Calculated properties

We ran DFT (PBE) on Mg$_2$AsF (R3m) and found that its lowest zone-center optical phonon frequency (negative if imaginary) is -144.7 cm^-1.
When beta-K$_2$Hg$_3$Sn$_2$S$_8$ is calculated with DFT (PBEsol), the computed E$_g$ (direct) is 1.844 eV.
When MgAgN (F$\bar{4}$3m) is calculated with optB88-vdW, the ΔH$_f$ is 0.14 eV per atom.
We ran DFT (PBEsol) on Zn6S2Se3Te (P3m1) (remark: doubtful: the gap is so narrow that the bands may be inverted) and found that its electron effective mass m* is 0.11 m_0.
We ran PET-OMat-S (machine-learned potential) on TiGeSi (F222) (-3% uniaxial strain parallel to [001]) and found that its volume per atom is 14.9 Å³/atom.
We ran HSE03 on a 2D sheet of PbSe and found that its computed band gap E$_g$ is 1.55 eV.
Experimentally, SrTiO3 (Pm-3m) has a density of 5.12 g/cm³ (perovskite, from unit-cell volume) and a = 3.905 Å (perovskite, 298 K, cubic or pseudocubic cell). When cubic SrTiO3 (Pm-3m) is calculated with DFT (PBEsol), the D$_{calc}$ is 5.152 g cm⁻³, the average nearest-neighbour interatomic distance is 2.109 Å, the lattice parameter along the a axis is 3.896 Å and the mean distance d$_{avg}$ of the 6 nearest atoms from the Ti site is 1.948 Å.
We ran MS2 on rutile HfO$_2$ (P4$_2$/mnm) (remark: doubtful: it includes the strain energy of another functional's geometry) and found that its energy difference ΔE with respect to the fluorite structure is -15.80 meV atom⁻¹.
When MnSe$_2$O$_5$ (C2/c) is calculated with PBE+U, the ΔH$_f$ is -1.49 eV per atom.
When InGa$_3$Al$_2$Sb$_6$ (Cm) is calculated with DFT (PBEsol) (remark: doubtful: it includes the strain energy of another functional's geometry), the ΔH$_f$ is -0.10 eV per atom.
We ran DFT (PBE) on Sn$_2$Ge$_3$SiN$_8$ (C2) ((001)-plane biaxial strain: +2.4%) and found that its energy relative to the unstrained structure is 14.06 meV atom⁻¹ and its average in-plane stress (tensile positive) is 7.501 GPa.
Experiment gives BP (F-43m) a smallest direct gap of 4.25 eV (film, photo- and electroreflectance). We ran GW (G0W0 from PBE) on wurtzite BP and found that its computed E$_g$ (direct) is 3.608 eV.
When MoPtP$_2$F$_2$ (P3m1) (under 1.5 GPa) is calculated with rev-vdW-DF2 (remark: doubtful), the density of states within about 0.2 eV of the Fermi energy is 0.433 states/eV per atom.
When WMoSi$_4$ (Cmme) is calculated with DFT (PBEsol), the volume per atom is 13.3 Å³/atom.
When VSi (Amm2) is calculated with DFT (PBE), the volume per atom is 13.2 Å³/atom.
When Al3PAsSb (P3m1) (+1% uniaxial strain along [11-20]) is calculated with PBE0, the computed E$_g$ (direct) is 1.863 eV.
When SnReS$_4$ (P3m1) (under 0.5 GPa) is calculated with rev-vdW-DF2, the magnetic moment per atom is 0.14 μB/atom.
When Zn$_2$SnO$_4$ (Pbam) ((001)-plane biaxial strain: +0.5%) is calculated with DFT (PBE), the energy relative to the unstrained structure is 0.360 meV atom⁻¹ and the average in-plane stress (tensile positive) is 1.177 GPa.
When MgCdS$_2$ (R3m) ((10$\bar{1}$0)-plane biaxial strain: -3%) is calculated with DFT (PBEsol), the c-axis length is 19.23 Å, the D$_{calc}$ is 3.629 g cm⁻³, the average nearest-neighbour interatomic distance is 2.440 Å, the minimum distance from Cd to its nearest neighbors is 2.496 Å, the longest Cd bond length in the first coordination shell is 2.503 Å and the out-of-plane strain normal to (10$\bar{1}$0) is 3.337 %.
We ran PBE+D3(BJ) on WSSe (P$\bar{3}$m1) (P$\bar{3}$m1-ordered, unlike-pair fraction 0%) and found that its ΔE vs. P$\bar{6}$m2 order is 0.068 meV atom⁻¹.
When NbWMo (P3m1) ((0001)-plane biaxial strain: -3%) is calculated with DFT (PBEsol), the computed band gap E$_g$ is 0.00 eV.
We ran TPSS on KC (F$\bar{4}$3m) and found that its density of states within about 0.2 eV of the Fermi energy is 3.500 states/eV per atom and its Fermi velocity averaged over the Fermi surface is 0.829 10⁵ m/s.
We ran Stillinger-Weber (force field) on CdZnSeTe (R3m) ((0001)-plane biaxial strain: -1.6%) and found that its lowest zone-center optical phonon frequency (negative if imaginary) is 69.07 cm^-1.
When LuYIn2O6 (Imm2) is calculated with DFT (PBEsol), the electron effective mass m* is 0.36 m_0.
When SnZnO2 (P3m1) is calculated with DFT (PBE), the average nearest-neighbour interatomic distance is 2.082 Å and the lattice parameter along the a axis is 3.363 Å.
We ran DFT-LDA on In$_3$AlO$_6$ (R3) and found that its lattice parameter along the a axis is 5.294 Å, its c-axis length is 13.93 Å, its D$_{calc}$ is 6.889 g cm⁻³, its average nearest-neighbour interatomic distance is 1.979 Å, its minimum distance from In to its nearest neighbors is 2.090 Å and its longest In bond length in the first coordination shell is 2.255 Å.
When CoNi$_2$Ge$_6$ (I4/mmm) is calculated with DFT (PBEsol) (remark: doubtful: it includes the strain energy of another functional's geometry), the ΔH$_f$ is -0.23 eV per atom.
We ran MACE-MPA-0 (machine-learned potential) on Pd$_4$GeV (P$\bar{6}$m2) and found that its elastic constant C$_{44}$ is 20.48 GPa.
When Nb$_2$Ge (P$\bar{3}$m1) is calculated with PET-OMat-S (machine-learned potential), the Hill shear modulus is 29.76 GPa, the E$_{VRH}$ is 83.80 GPa, the elastic constant C$_{11}$ is 216.3 GPa, the elastic constant C$_{12}$ is 118.8 GPa, the elastic constant C$_{13}$ is 107.7 GPa and the elastic constant C$_{33}$ is 265.8 GPa.
When Ba4Nb2O9 (P-3m1) is calculated with RPBE (remark: doubtful: it includes the strain energy of another functional's geometry), the ΔH$_f$ is -2.66 eV per atom.
When cubic perovskite SrRuO$_3$ is calculated with TPSS (remark: not the ground state; doubtful: it includes the strain energy of another functional's geometry), the ΔH$_f$ is -1.82 eV per atom.
When Ni$_6$CuAl (P4/mmm) is calculated with r2SCAN meta-GGA, the density of states within about 0.2 eV of the Fermi energy is 0.765 states/eV per atom, the spin polarization near the Fermi level is -52.51 % and the highest spin moment of any atom is 0.570 Bohr magnetons.